First-principles data

hexagonal diamond tin (P6₃/mmc, No. 194), -1.5% biaxial strain in the (0001) plane; MACE-MPA-0 (machine-learned potential); atomic volume 34.8 Å^3/atom; vs experiment: unstrained Sn (I41/amd): volume 27.06 Å³/atom (298 K, diffraction)
ordered SbSeBr₀.₅Cl₀.₅ (Cm, No. 8); LDA; atomic volume 27.3 Å^3/atom
BiLi₂CsBr₆ (R-3, No. 148), -0.5% biaxial strain in the (10-10) plane; r²SCAN; static εr 9.3
hcp nickel (P6₃/mmc, No. 194), +4.5% shear strain between [1-100] and [11-20]; GGA-PBEsol (remark: without LO-TO splitting); maximum zone-center phonon frequency (no LO-TO splitting) 306 1/cm